Calculated properties

Formula	Space group	Case	Theory	Remark	Result	expt.
Rb$_{2}$AgYF$_{6}$	Fm$\bar{3}$m	-	HSE06 hybrid DFT	-	calculated minimum direct band gap 5.075 eV; median photon energy hν for optical transitions 16.10 eV	-
Ir$_{2}$Rh$_{4}$Al$_{3}$Sn$_{3}$	Pmmm	-	DFT (PBEsol)	-	ΔH$_{f}$ -0.59 eV atom⁻¹	-
La$_{4}$IrRh$_{3}$Au$_{2}$	Cm	[100] axis strained uniaxially by +2.25%	SevenNet-0 (machine-learned potential)	-	elastic strain energy 1.649 meV/atom; uniaxial stress (+ tensile, − compressive) 0.964 GPa	-
ErAuZn$_{4}$	F$\bar{4}$3m	-	r2SCAN meta-GGA	-	atomic volume 16.8 Å³ per atom	-
In$_{5}$GaAs$_{4}$Sb$_{2}$	P3m1	-	PET-OMAD-S (machine-learned potential)	-	stiffness matrix element C44 20.73 GPa; Poisson's ratio from the Hill-averaged bulk and shear moduli 0.301; Vickers hardness (empirical model) 3.357 GPa; polycrystalline P-wave velocity 3.741 km s⁻¹; speed of sound (shear waves, polycrystal) 1.994 km s⁻¹; elastic Debye temperature θ$_{D}$ 215.0 K	-
Nb$_{11}$W	Cmmm	-	PET-OMat-S (machine-learned potential)	-	ΔH$_{f}$ 0.00 eV atom⁻¹	-
BaFeSbO$_{6}$	P312	in the unit cell of BaRuSbO$_{6}$	HSE06 hybrid DFT	-	largest on-site spin moment 3.005 μB; median photon energy hν for optical transitions 5.800 eV	-
In$_{4}$Hf$_{2}$GeO$_{12}$	P1	in the unit cell of In$_{4}$Hf$_{2}$SnO$_{12}$	DFT (PBEsol)	-	effective mass of electrons 0.27 m0	-
HgP2	P63/mmc	+3% biaxial strain in the (0001) plane	rev-vdW-DF2	-	calculated E$_{g}$ 0.00 eV	-
Y2TaP3O	Immm	-	HSE06 hybrid DFT	-	bulk modulus B$_{0}$ 121 GPa	-
ordered Sr$_{0.5}$Ca$_{0.5}$Pt$_{3}$Al$_{2}$	P6/mmm	-	HSE06 hybrid DFT	-	arithmetic mean of the Voigt and Reuss shear moduli 75.31 GPa; Young's modulus (Voigt–Reuss–Hill average) 191.6 GPa; stiffness matrix element C11 235.3 GPa; stiffness matrix element C12 67.77 GPa; stiffness matrix element C13 100.2 GPa; stiffness matrix element C33 264.3 GPa	-
ordered PbZr$_{0.5}$Ti$_{0.5}$O$_{3}$	P4/mmm	-	evGW0@PBEsol	-	calculated minimum direct band gap 2.801 eV; median photon energy hν for optical transitions 7.006 eV	-
AgLi$_{2}$LaBi$_{2}$	P$\bar{3}$m1	-	MACE-MPA-0 (machine-learned potential)	-	ΔH$_{f}$ -0.60 eV atom⁻¹	-
Fe$_{8}$Au	Immm	spins antiparallel between neighbouring (001) planes	MS-PBEl	doubtful: it includes the strain energy of another functional's geometry	energy relative to the ferromagnetically initialized state 218.1 meV per Fe atom	-
V4Pt	Fmmm	at 12 GPa	r²SCAN+rVV10	-	atomic volume 12.9 Å³ per atom	-
face-centered cubic Ar	-	under an applied pressure of 6 GPa	rVV10	doubtful	reciprocal of the direction-averaged inverse hole effective mass 1.359 m0	-
C$_{6}$H$_{8}$N$_{10}$O$_{10}$	P$\bar{1}$	under an applied pressure of 3 GPa	r²SCAN+D3(BJ)	-	atomic volume 8.8 Å³ per atom	C6H8N10O10 (P-1) at ambient pressure: volume 10.11 Å³/atom (173 K, diffraction)
K$_{2}$MgZrSe$_{3}$S	C2/m	C2/m ordered phase, 50% dissimilar pairs	DFT-LDA	doubtful: it includes the strain energy of another functional's geometry	ΔH$_{f}$ -1.50 eV atom⁻¹	-
Zr3Cr2C2N3	I4mm	-	PET-OMat-S (machine-learned potential)	-	stiffness matrix element C44 106.0 GPa; Poisson's ratio from the Hill-averaged bulk and shear moduli 0.244; polycrystalline P-wave velocity 7.699 km s⁻¹; speed of sound (shear waves, polycrystal) 4.477 km s⁻¹; elastic Debye temperature θ$_{D}$ 657.9 K	-
Sc$_{4}$PdAu$_{2}$Ga	R$\bar{3}$m	-	MACE-MPA-0 (machine-learned potential)	-	arithmetic mean of the Voigt and Reuss shear moduli 34.99 GPa; Young's modulus (Voigt–Reuss–Hill average) 91.74 GPa; stiffness matrix element C11 136.1 GPa; stiffness matrix element C12 57.77 GPa; stiffness matrix element C13 49.32 GPa; stiffness matrix element C33 142.8 GPa	-
ordered Ga$_{0.5}$In$_{0.5}$P$_{0.75}$As$_{0.25}$	Cmm2	ordered Cmm2 structure	GFN1-xTB (tight binding)	-	atomic volume 24.2 Å³ per atom	-
Mn$_{2}$IrZn$_{2}$PtAl$_{2}$	P$\bar{4}$m2	-	r2SCAN meta-GGA	-	calculated E$_{g}$ 0.00 eV	-
Ti$_{3}$Sn	Pm$\bar{3}$m	-	WC	-	bulk modulus B$_{0}$ 121 GPa	-
Cs$_{2}$ZnSi	Cmcm	-3% equibiaxial strain in (001)	BEEF-vdW	doubtful: the result may have an error that comes from the set-up or the analysis	effective mass of electrons 0.31 m0	-
Bi2SbTe3	P-3m1	-	r²SCAN+rVV10	-	a 4.391 Å; c lattice constant 24.66 Å; crystallographic density D$_{x}$ 7.439 g/cm3; mean nearest-neighbour distance 3.076 Å	-
Ta$_{3}$Pd	Cmmm	under an applied pressure of 4 GPa	DFT (PBEsol)	-	D(E) averaged from about 0.2 eV below to about 0.2 eV above E$_{F}$ 0.909 states/eV per atom; mean magnitude of the group velocity on the Fermi surface 4.212 10⁵ m/s	-
As8SeS5	C2/m	-	mBEEF	doubtful: it includes the strain energy of another functional's geometry	ΔH$_{f}$ 0.00 eV atom⁻¹	-
PdSn$_{3}$	Cmce	+1% equibiaxial strain in (100)	PET-OMat-S (machine-learned potential)	-	elastic strain energy 1.775 meV/atom; average in-plane normal stress (+ tensile, − compressive) 1.142 GPa	-
Ag$_{2}$CdSnS$_{2}$Se$_{2}$	Aem2	-	DFT (PBEsol)	-	ΔH$_{f}$ -0.24 eV atom⁻¹	-
AgCN	R3m	-1% equibiaxial strain in (11$\bar{2}$0)	TPSSh	-	calculated E$_{g}$ 4.18 eV	-
KRuF$_{2}$Cl$_{2}$	P4/mmm	-	DFT-LDA	-	calculated E$_{g}$ 0.00 eV	-
Ni2AuCuIn2	P-6m2	-	r2SCAN meta-GGA	-	D(E) averaged from about 0.2 eV below to about 0.2 eV above E$_{F}$ 0.493 states/eV per atom	-